Compound & Space group & System & Method & Remark & Result & observed \\
\hline
CdSnO₂ & P4/nmm & - & DFT (LDA) & - & formation energy per atom -1.02 eV atom⁻¹ & - \\
ThCr2Si2-type BaPd2As2 & I4/mmm & - & PET-OMAD-S (machine-learned potential) & - & mean atomic volume 20.6 Å^3/atom & - \\
ordered Ge₀.₇₅Si₀.₂₅ & P3m1 & - & DFT-PBEsol & - & lowest zone-center optical phonon frequency (negative if imaginary) 49.50 1/cm & - \\
pyrargyrite silver thioantimonite & - & - & DFT (LDA) & - & mean atomic volume 20.4 Å^3/atom & volume 21.91 Å³/atom (diffraction) \\
CdZnAsI & P3m1 & - & revPBE+D3(BJ) & doubtful: it includes the strain energy of another functional's geometry & formation energy per atom -0.29 eV atom⁻¹ & - \\
Co₃Pd₂Ni₂ & R3m & - & DFT-PBEsol & - & net spin moment 1.03 μB per atom & - \\
Cs₂MnSn₃O₉ & P6₃/mmc & - & PBE+U & - & net spin moment 0.00 μB per atom & - \\
YBCO (YBa2Cu3O7) & - & +3% uniaxial strain along [100], other dimensions held & DFT (r2SCAN) & - & uniaxial stress (tension positive) 6.217 GPa & - \\
FeB₂SnO₆ & P1̄ & - & PBE+U & - & net spin moment 0.40 μB per atom & - \\
WZ aluminum arsenide & - & with the lattice vectors of GaAs & DFT-PBE & - & direction-averaged hole mass mh (harmonic mean) 0.293 m₀ & - \\
tantalum pentoxide (Ta₂O₅) & Cmmm & initially P2/m & DFT-PBE & doubtful: it includes the strain energy of another functional's geometry & total energy with respect to the Cmmm structure -0.03 meV/atom & - \\
α-lead tin fluoride & P4/nmm & - & WC & - & theoretical Eg (direct) 3.351 eV & PbSnF4 (fluorite, Fm-3m): band gap 3.5 eV (quenched to room temperature) \\
ZrCd₂ & I4/mmm & +3% biaxial strain in (001), no Poisson relaxation & DFT-PBEsol & doubtful & energy relative to the unstrained structure 19.29 meV/atom & - \\
InAl₂N₃ & Immm & - & hybrid DFT (HSE06) & - & theoretical Eg (direct) 3.875 eV & - \\
AlB2-type ZrB2 & P6/mmm & -2.4% biaxial strain in the (0001) plane & PET-MAD-S 1.6 (machine-learned potential) & - & mean atomic volume 9.9 Å^3/atom & unstrained ZrB2 (P6/mmm): volume 10.18 Å³/atom (diffraction) \\
TiSnTaS₆ & - & nanosheet, +1.2% in-plane biaxial strain & DFT (r2SCAN) & doubtful & vacuum work function 5.82 eV & - \\